Simulation summary

- S1 Ta1 Te3 Ti1 [P3m1, trigonal]: HSE06+D3(BJ) theoretical Eg 0.00 eV
- Hf1 S2 Ta1 Te2 [P3m1, trigonal]: HSE03 theoretical Eg 0.00 eV
- Ga2 Ge1 Mg1 O6 [R3̄, rhombohedral]: r2SCAN theoretical Eg 4.13 eV
- MnTe [P4/nmm], on the lattice of CoTe: HSE06 theoretical Eg 0.00 eV [measured: MnTe (P63/mmc): band gap 1.3 eV (roughly, an indirect gap, at liquid-helium temperature, on a bulk sample)]
- Cr1 N4 Ti1 W2 [P3m1, trigonal], P3m1 order with 9% unlike pairs: HSE06 theoretical Eg 0.00 eV
- P1 Ti1 [Fm3̄m, cubic]: HSE06 theoretical Eg 0.00 eV
- Cd1 Mg2 Te3 [I4/mmm, tetragonal]: HSE06 theoretical Eg 0.17 eV
- Sr2CaBi2 [Cmc21]: HSE06 theoretical Eg 0.74 eV
- Ba2 Bi1 O6 Ta1 [R3̄, rhombohedral], -1.6% uniaxial strain along [11-20]: HSE06@PBE (remark: doubtful: the cells may differ in a second way, such as a distortion that only some of them made, so their differences needn't come from the stated change) theoretical Eg 3.53 eV [measured: Ba2 Bi1 O6 Ta1 (R-3): band gap 3.2 eV (film, 40 nm, optical absorption)]
- IrPtGe2Si2 [R-3m], +2.4% biaxial strain in the (0001) plane: r2SCAN theoretical Eg 0.00 eV
- La2 Mg2 P1 Sb2 [I4/mmm, tetragonal]: HSE06 theoretical Eg 0.00 eV
- RaSrSTe [R3m]: r2SCAN theoretical Eg 2.12 eV